DFT results

Q: What does r²SCAN+rVV10 give for tetrafluoromethane (CF4) (space group I-43m, No. 217)?
A: The formation energy is -2.03 eV/atom.

Q: What does r²SCAN+rVV10 give for MgSn4Sb (space group P6/mmm, No. 191)?
A: The density is 6.51 g/cm³, the ΔE vs. competing phases is 149 meV/atom, the atomisation energy per atom is 3.07 eV/atom and the electronic DOS g(E_F) is 0.47 per eV per atom.

Q: What does r²SCAN+rVV10 give for barium triselenide (BaSe3) (space group P-42_1m, No. 113) (temperature: 300)?
A: The phonon thermal conductivity κ_ph in the direction where it is highest, from the Boltzmann equation with r2SCAN at 300 K is 1.34 W/(m·K), the average lattice thermal conductivity κ_L at 300 K without isotope scattering (Boltzmann transport equation, r2SCAN) is 1.33 W/(m·K), the four-phonon scattering fraction for heat-carrying modes at 300 K from the Boltzmann transport equation with r2SCAN is 6.9 %, the thermal-conductivity-weighted median phonon mean free path at 300 K from r2SCAN BTE calculations is 15.3 nm, the phononic thermal conductivity κ_ph parallel to the crystallographic a axis at 300 K from the BTE at the r2SCAN level is 1.34 W/(m·K) and the lattice thermal conductivity along the b axis at 300 K (BTE, r2SCAN) is 1.34 W/(m·K).
In the lab, it shows a thermal conductivity of 1.07 W/(m K) (polycrystal, 295 K, total thermal conductivity of a semiconductor).

Q: What does DFT-r2SCAN give for Ba9Pb16Zr8O25Se2S14 (space group I4/mmm, No. 139)?
A: The magnetic moment per atom is 0.00 μB/atom.

Task: estimate the DFT-HSE06 result for RuSiSe (space group Pmn2_1, No. 31).
Answer: calculated direct gap E_g^dir 1.54 eV

Task: estimate the r²SCAN+rVV10, from the optical spectrum result for NaSc3S4 (space group R-3m, No. 166).
Answer: Drude plasma frequency 3.27 eV

Task: estimate the DFT-r2SCAN result for Zr4BeSiB6 (space group Pmm2, No. 25).
Answer: r2SCAN resistivity of a square wire of width 8 nm at 300 K 32.8 micro-ohm cm

Q: What does r²SCAN+U with independent particles and r²SCAN+U's gap, at long wavelengths give for copper(II) oxide (CuO) (space group P6_222, No. 180)?
A: The IPA birefringence Δn(0) in the static limit is 0.350 and the static refractive index in the independent-particle approximation is 2.77.
Experiment gives CuO (tenorite, C2/c) a size of the birefringence of 0.54 (single crystal) and a refractive index of 2.63 (at 589 nm, single value given for biaxial crystal).

Q: What does r²SCANh give for Ga2GeSi2As2Se2 (space group P2_1, No. 4)?
A: The static dielectric constant κ is 11.9.

Task: estimate the DFT-r2SCAN result for a (1 0 5)-oriented LaYO2Te surface (space group I4mm, No. 107).
Answer: γ_surf 0.80 J m-2

Task: estimate the r²SCAN+rVV10 result for VTe3 (space group Cmcm, No. 63).
Answer: average volume per atom 25.2 Å^3/atom

Task: estimate the DFT-r2SCAN result for TaNiGe (space group Pnma, No. 62).
Answer: magnetic moment per atom 0.00 μB/atom